Computed values

SnHg2GeAs3P (No. 1); r²SCAN; cell length a: 5.987 angstrom; cell parameter along the b axis: 6.009 angstrom; cell length c: 7.169 angstrom; crystallographic density D_x: 6.732 g/cm^3; mean nearest-neighbour (NN) spacing: 2.465 angstrom
TaS2 (No. 42); r2SCAN+D3(BJ); average volume per atom: 19.7 Å³ per atom [expt.: TaS2 (P63/mmc): volume 19.18 Å³/atom (diffraction)]
MoSc2S (No. 166); r²SCAN; E_f: -0.76 eV/atom
ZnIr4Ca2Ge3 (No. 115); PET-OMAD-S (machine-learned potential) (remark: without LO-TO splitting); top zone-centre optical mode: 280 cm⁻¹